Experimentally, S (Fddd) at ambient pressure has a highest zone-centre phonon of 476.8 cm⁻¹ (vibrational spectroscopy below 20 K). At the LDA level, S (space group Cmcm, no. 63) (under 4 GPa pressure) (remark: without LO-TO splitting) shows a highest Γ-point phonon frequency of 718 cm^-1.
At the rVV10 level, Ta2WSnSe8 (space group P3m1, no. 156) (remark: without LO-TO splitting) shows a highest Γ-point phonon frequency of 264 cm^-1.